Computed values

We ran MACE-MPA-0 (machine-learned potential) on Y₄MgAg (P4/mmm, No. 123) and found that its elastic constant C44 is 31.76 GPa, its Poisson's ratio (Hill average) is 0.285, its longitudinal speed of sound in a polycrystal is 3.752 km/s, its transverse speed of sound in a polycrystal is 2.057 km/s and its elastic Debye temperature is 223.6 K. When NaAgF6 (R-3) is calculated with rev-vdW-DF2, the calculated smallest direct gap is 1.627 eV. We ran PBEsol+DMFT on Sc₂CoAl₈ (P4/mmm, No. 123) and found that its largest lasting moment of a d shell in the paramagnet is 0.067 μB, its largest instantaneous moment of a d shell is 1.298 μB and its mass enhancement of the quasiparticles is 1.055. When Pd₃SeS₅ (R3, No. 146) is calculated with HSE06+D3(BJ), the calculated band gap is 0.00 eV. When Ga₂CO (R3̄m, No. 166) is calculated with BEEF-vdW, the formation energy is -0.35 eV per atom. We ran PET-OMat-S (machine-learned potential) on Nb₃WSn₂ (Amm2, No. 38) and found that its volume is 18.9 Å³ per atom. We ran HSE06 on In2Al2NP3 (Amm2) (-3% biaxial strain in the (001) plane) and found that its volume is 19.4 Å³ per atom. We ran HSEsol on Pd₄AuSn (C2/m, No. 12) (uniaxial strain ∥ [001]: -0.75%) and found that its density of states within about 0.2 eV of the Fermi level is 0.295 states/eV per atom, its energy relative to the unstrained cell is 0.252 meV/atom and its uniaxial stress, positive in tension is -0.812 GPa. We ran PBEsol on KBaAs (P63/mmc) and found that its calculated smallest direct gap is 0.570 eV. We ran LAK on ScInAlN₃ (P3m1, No. 156) and found that its electron effective mass is 0.61 electron masses. When Cd2SnSiN4 (I-4) is calculated with PBEsol (remark: doubtful), the mean electronic relative permittivity is 7.135 and the long-wavelength refractive index (mean over directions) is 2.671. We ran r²SCAN+SOC on Nb₄W₅ (P3̄m1, No. 164) and found that its volume is 16.7 Å³ per atom. We ran PBEsol on Zr4AuIn3 (P4/mmm) and found that its phonon-limited resistivity at 300 K is 23.8 μΩ cm. When ZrMn2 (I4/mmm) (on the lattice of VMn2) is calculated with PBEsol (remark: without LO-TO splitting), the highest zone-center phonon is 344 cm⁻¹. We ran HSE06 on Ta₂AgPdAl₂ (C2/m, No. 12) and found that its volume is 15.9 Å³ per atom. When Ba₂OsBiO₆ (R3̄, No. 148) (pressurized to 3 GPa) is calculated with PBEsol (remark: not the ground state), the largest spin moment on one atom is 1.489 μB. We ran PBEsol on PbB₂Se₂S₂ (C2, No. 5) (remark: doubtful) and found that its hole mass (harmonic mean over directions) is 0.500 m_e. When Li₂AgZn (P4/mmm, No. 123) (pressurized to 6 GPa) is calculated with HSE06, the calculated band gap is 0.00 eV. When LuInC₃N₆ (R3c, No. 161) is calculated with r²SCAN, the hole mass (harmonic mean over directions) is 1.312 m_e, the highest zone-centre vibration of the computed cell is 2264 cm⁻¹ and the energy of mixing from Lu2C3N6 and In2C3N6 in the R-3c structure is 7.623 meV/atom. We ran LAK on TiFeCoSi (F4̄3m, No. 216) and found that its density of states within about 0.2 eV of the Fermi level is 0.404 states/eV per atom, its mean Fermi velocity is 2.905 10⁵ m/s, its spin polarisation near the Fermi level is 96.99 % and its largest spin moment on one atom is 0.873 μB. We ran PBEsol on SrMgS₂ (P4/mmm, No. 123) and found that its lowest optical phonon at the zone centre (negative if imaginary) is -77.92 cm⁻¹. We ran LDA on Zr₂GaN (R3̄m, No. 166) (remark: without LO-TO splitting) and found that its highest zone-center phonon is 539 cm⁻¹. When ZrMnZn₄ (F4̄3m, No. 216) is calculated with HSE12s, the magnetic moment is 0.44 μB per atom. We ran GFN1-xTB (tight binding) on 2H-SiC (P63mc) (-0.8% uniaxial strain along [1-100]) and found that its volume is 11.3 Å³ per atom. In experiments on unstrained SiC (P63mc), the volume is 10.34 Å³/atom (diffraction). When Pt2CuIn (Pmmm) is calculated with r²SCAN, the electron-phonon coupling constant λ is 0.142 and the electrons' mean free path at 300 K is 32.48 nm. When AuIn (P6₃/mmc, No. 194) is calculated with OFR2, the formation energy is -0.27 eV per atom. Experiment gives AuIn (phase not stated) a formation enthalpy of -10.8 kcal/mol, or -0.234 eV/atom (298.15 K). When LuCo₄Ga (F4̄3m, No. 216) is calculated with SevenNet-0 (machine-learned potential) (remark: without LO-TO splitting), the highest zone-center phonon is 321 cm⁻¹. When SrCa₂NSb (P4/mmm, No. 123) is calculated with PBEsol, the elastic constant C33 is 127.0 GPa, the elastic constant C44 is 42.22 GPa, the Poisson's ratio (Hill average) is 0.174, the longitudinal speed of sound in a polycrystal is 5.375 km/s, the transverse speed of sound in a polycrystal is 3.377 km/s and the elastic Debye temperature is 384.6 K. We ran HSE06 on Bi₂AlGaO₆ (Cm, No. 8) and found that its density is 8.063 g/cm³, its mean distance to the nearest neighbour is 1.917 Å, its lattice constant a is 10.45 Å, its lattice constant b is 5.182 Å, its lattice constant c is 5.207 Å and its β of the conventional cell is 116.9 °. When CaMgZn₂Al₂ (P3̄m1, No. 164) (at the lattice parameters of BaMgZn₂Al₂) is calculated with r²SCAN, the resistivity times mean free path, ρλ (along c) is 15.55 10⁻¹⁶ Ω m². We ran HSE06 on TaRu₅ (P6̄2m, No. 189) and found that its formation energy is -0.14 eV per atom. We ran HISS on Ni₂GaAl (Fm3̄m, No. 225) and found that its density of states within about 0.2 eV of the Fermi level is 0.275 states/eV per atom and its mean Fermi velocity is 11.03 10⁵ m/s.